monoclinic molybdenum germanide Mo₂Ge₃ [C2/m], (001) slab, 8.0 Å thick by BEEF-vdW (remark: doubtful: it includes the strain energy of another functional's geometry) => surface energy per unit area 1.44 J m⁻²
trigonal niobium monosulfide [P3m1], Pd-on-Nb substitution, 1 in every 18 substituted by hybrid DFT (HSE06) => average DOS within approximately ±0.4 eV of the Fermi level 0.458 states/eV per atom
delafossite CuGaO2 [R-3m], Na substituting for Ga, 7.69% Na by hybrid DFT (HSE06) => calculated max. energy gap near EF 1.572 eV, calculated ε(lowest unoccupied) − ε(highest occupied) 0.059 eV, net μ_spin per cell 2 Bohr magnetons, largest local magnetic moment (spin contribution) 0.303 Bohr magnetons [lab value: undoped CuGaO2 (R-3m): band gap 2.55 eV (powder, optical absorption)]
tetragonal Ti-Au-Al compound Ti₃AuAl₂ [P4/mmm] by DFT (PBEsol) => bulk modulus 132 GPa
tetragonal palladium gold arsenide Pd₅AuAs [P4/mmm], neutral Pd vacancy (11-fold site), periodic cell with 28 atoms by DFT (PBEsol) => average DOS within approximately ±0.4 eV of the Fermi level 0.550 states/eV per atom
MgRh4Al3 [P4/mmm], neutral Rh-on-Al antisite (site 2 of 3), 32-atom cell by r²SCAN+SOC => average DOS within approximately ±0.4 eV of the Fermi level 0.318 states/eV per atom
trigonal hafnium tin platinum sulfide HfSnPtS₆ [P312], 2D sheet, layer number N = 1 by hybrid DFT (HSE06) => calculated band gap Eg 2.47 eV
CdZn3O4 [I-42m], (100) surface, 11.7 Å film by DFT (r2SCAN) => E_vac − E_CBM 6.05 eV
cubic Zr-Ag-In compound Zr₆AgIn [Pm-3], neutral Ag vacancy, pure-element reservoirs, 32-atom supercell by DFT (r2SCAN) => formation energy E_f 3.10 eV
tetragonal LaRu₂SiAs [I4mm], (100) slab, 12.6 Å thick by hybrid DFT (HSE06) => electron work function 4.04 eV
copper molybdate-III [P-1] by OFR2 (remark: not the ground state) => average DOS within approximately ±0.4 eV of the Fermi level 0.127 states/eV per atom, spin polarization near EF -4.60 %, largest local magnetic moment (spin contribution) 0.605 Bohr magnetons
Sc6C2Bi3 [I4/mmm], (101) surface, 4.3 Å film by PET-OMat-S (machine-learned potential) => surface energy per unit area 0.80 J m⁻²
In2STe2 [Cm], neutral In vacancy, 35-atom cell by DFT (LDA) => net μ_spin per cell 1 Bohr magnetons, largest local magnetic moment (spin contribution) 0.404 Bohr magnetons
rhombohedral Ta-Mo compound Ta₂Mo₅ [R-3m], neutral Mo vacancy (next to 2 Mo and 6 Ta), periodic cell with 28 atoms by hybrid DFT (HSE06) => average DOS within approximately ±0.4 eV of the Fermi level 0.469 states/eV per atom
tetragonal Nb-Pt-Sn compound NbPt₆Sn [P4/mmm], neutral H interstitial, pure-element reservoirs, 32-atom supercell by rev-vdW-DF2 (remark: doubtful: it includes the strain energy of another functional's geometry) => formation energy E_f 0.98 eV
LaNiO3 [R-3c], Li substituting for Ni, 1 in 8 by r²SCAN+rVV10 (remark: doubtful: it includes the strain energy of another functional's geometry) => substitution energy -2.33 eV
Ti3In, (001) film, about 10 Å thick ({10-10} on the underlying hexagonal axes), with Al for the outermost In by MS1 => average DOS within approximately ±0.2 eV of the Fermi level 1.035 states/eV per atom
tetragonal Co-Cu compound Co₄Cu₅ [I4/mmm] by vdW-DF-C09 (remark: doubtful: it includes the strain energy of another functional's geometry) => E_form 0.15 eV atom⁻¹
Lu2SiO5 [P21/c] by DD-RSH-CAM => calculated max. energy gap near EF 8.120 eV, calculated ε(lowest unoccupied) − ε(highest occupied) 8.120 eV [lab value: Lu2SiO5 (C2/c): optical gap 6.6 eV (8 K)]
tetragonal In₂TeS₄ [I4/m], (100) slab, 10.9 Å thick by HLE17 => ionization energy 7.51 eV
orthorhombic vanadium tungsten silicide VW₄Si₁₀ [Fmmm], (010) slab, 7.8 Å thick by rev-vdW-DF2 (remark: doubtful: it includes the strain energy of another functional's geometry) => surface energy per unit area 2.61 J m⁻²
orthorhombic indium telluride In₂Te [Cmcm], (100) slab, 4.3 Å thick by hybrid DFT (HSE06) (remark: doubtful) => average DOS within approximately ±0.2 eV of the Fermi level 0.269 states/eV per atom
hexagonal Eu-Hg-Pb compound EuHgPb [P6₃mc] by DFT (PBEsol) => a 4.976 Å, lattice parameter c 7.777 Å, crystallographic density Dx 11.15 g/cm3, mean NN distance 3.053 Å, smallest interatomic separation 2.962 Å
GdCuCd [P-62m], (10-10) surface, 19.2 Å film by DFT (PBEsol) => average DOS within approximately ±0.2 eV of the Fermi level 1.169 states/eV per atom, spin polarization near EF -21.04 %, largest local magnetic moment (spin contribution) 7.084 Bohr magnetons
Nb8Sn [I4/mmm] by PET-OMat-S (machine-learned potential) => volume 18.7 Å³/atom
orthorhombic ordered InSe₀.₇₅S₀.₂₅ [Pmm2] by HSEsol => calculated max. energy gap near EF 1.156 eV, calculated ε(lowest unoccupied) − ε(highest occupied) 1.156 eV
CrCo2Ga [Fm-3m] by DFT (r2SCAN) => a 5.673 Å [lab value: a = 5.805 Å]
Ti2NbRuAl4 [Pmmm], neutral H interstitial, 32-atom cell by DFT (LDA) => average DOS within approximately ±0.4 eV of the Fermi level 0.636 states/eV per atom
orthorhombic La-Sc-Ir-Ga compound La₂ScIr₄Ga₃ [C222], Sr-on-La substitution, 1 in every 6 substituted by DFT (PBEsol) => substitution energy 0.85 eV
monoclinic Cu₂CdGeSeTe₃ [Cm], (010) slab, 12.8 Å thick by N12 => E_vac − E_CBM 4.30 eV
LaAuZnAs2 [P3m1] by hybrid DFT (HSE06) => average DOS within approximately ±0.2 eV of the Fermi level 0.021 states/eV per atom
Ti2TaNbMo12 [I4/mmm] by DFT (r2SCAN) => volume 15.9 Å³/atom